First-principles data

When NiMnTiHf (space group P4mm) is calculated with DFT-PBEsol (remark: without LO-TO splitting), the top optical phonon is 314 cm-1.

When MgBeAsH (space group P3m1) (on the lattice of MgBePH) is calculated with MACE-MPA-0 (machine-learned potential) (remark: without LO-TO splitting), the top optical phonon is 1531 cm-1.

When Ni2TaSi2 (space group I4/mmm) is calculated with MACE-MPA-0 (machine-learned potential) (remark: without LO-TO splitting), the top optical phonon is 532 cm-1.

We ran DFT-HSE06 on Zn3CdSe3Te (space group Pmm2) (+1.2% uniaxial strain along [010]) (remark: without LO-TO splitting) and found that its top optical phonon is 219 cm-1.

When zinc-blende Si0.5Ge0.5 (+2.4% uniaxial strain along [001]) is calculated with DFT-HSE06 (remark: without LO-TO splitting), the top optical phonon is 419 cm-1. Measurements on Si0.5Ge0.5 (diamond-type random alloy, Fd-3m) find a highest zone-centre phonon of 490 cm⁻¹ (film, 300 K, Raman scattering).

When WTi2 (space group I4/mmm) (+1.5% biaxial strain in the (001) plane) is calculated with vdW-DF2 (remark: without LO-TO splitting), the top optical phonon is 262 cm-1.

We ran PET-OMAD-S (machine-learned potential) on ordered Cd0.5Hg0.5S (space group R3m) (remark: without LO-TO splitting) and found that its top optical phonon is 289 cm-1.

We ran DFT-PBEsol on Li3BrICl (space group Cc) (+1.5% biaxial strain in the (100) plane) (remark: without LO-TO splitting) and found that its top optical phonon is 362 cm-1.

We ran DFT-PBEsol on Ti2TaSiC4 (space group P3m1) (remark: without LO-TO splitting) and found that its top optical phonon is 753 cm-1.

When BeHgMgS3 (space group Imm2) (-1.5% biaxial strain in the (001) plane) is calculated with PET-OMAD-S (machine-learned potential) (remark: without LO-TO splitting), the top optical phonon is 544 cm-1.

We ran DFT-r2SCAN on V4WNb (space group F-43m) (on the lattice of MnWV4) (remark: without LO-TO splitting) and found that its top optical phonon is 443 cm-1.

When SnPb3Te4 (space group R-3m) is calculated with DFT-PBEsol (remark: without LO-TO splitting), the top optical phonon is 127 cm-1. Experimentally, Sn0.25Pb0.75Te (alloy, Fm-3m) has a highest zone-centre phonon of 35.7 cm⁻¹ (film, 300 K, infrared reflectivity).

We ran optB88-vdW on Ag2HgSe4 (space group I41/a) (remark: without LO-TO splitting) and found that its top optical phonon is 197 cm-1.

When GaNi2Y (space group R-3m) is calculated with SevenNet-l3i5 (machine-learned potential) (remark: without LO-TO splitting), the top optical phonon is 249 cm-1.

We ran DFT-r2SCAN on Co2SbAsO2 (space group P21) (remark: without LO-TO splitting) and found that its top optical phonon is 565 cm-1.

When CdB2GeO6 (space group R-3) is calculated with revPBE0 (remark: without LO-TO splitting), the top optical phonon is 1252 cm-1.

We ran DFT-PBEsol on omega-molybdenum (remark: without LO-TO splitting) and found that its top optical phonon is 202 cm-1.

When Ru2VNb (space group P4/mmm) is calculated with MACE-MPA-0 (machine-learned potential) (remark: without LO-TO splitting), the top optical phonon is 238 cm-1.

When YAg2Zn2 (space group I4/mmm) (-2.4% biaxial strain in the (110) plane) is calculated with DFT-HSE06 (remark: without LO-TO splitting), the top optical phonon is 241 cm-1.

We ran DFT-HSE06 on L12 Co3Ta (space group Pm-3m) (+0.8% biaxial strain in the (111) plane) (remark: without LO-TO splitting) and found that its top optical phonon is 305 cm-1.

We ran rVV10 on ordered InTe0.5Se0.5 (space group Cm) (+1% uniaxial strain along [010]) (remark: doubtful: it relaxed to a cell whose proportions differ from the given one's by over 8%; without LO-TO splitting) and found that its top optical phonon is 186 cm-1.

We ran DFT-PBEsol on Mo2V3Nb4 (space group P-3m1) (remark: without LO-TO splitting) and found that its top optical phonon is 254 cm-1.

When YScC (space group P2/m) is calculated with DFT-PBEsol (remark: without LO-TO splitting), the top optical phonon is 536 cm-1.

When Sn2Ni3Cu3 (space group Fmmm) (-3% biaxial strain in the (100) plane) is calculated with DFT-r2SCAN (remark: without LO-TO splitting), the top optical phonon is 264 cm-1.